Simulation summary

1. Fe2CoMn [P4/mmm]: PET-OMat-S (machine-learned potential) cell volume per atom 11.3 Å^3/atom
2. TlAlF4 [P4/mmm]: SevenNet-l3i5 (machine-learned potential) cell volume per atom 14.8 Å^3/atom; vs experiment: volume = 14.23 Å³/atom (diffraction)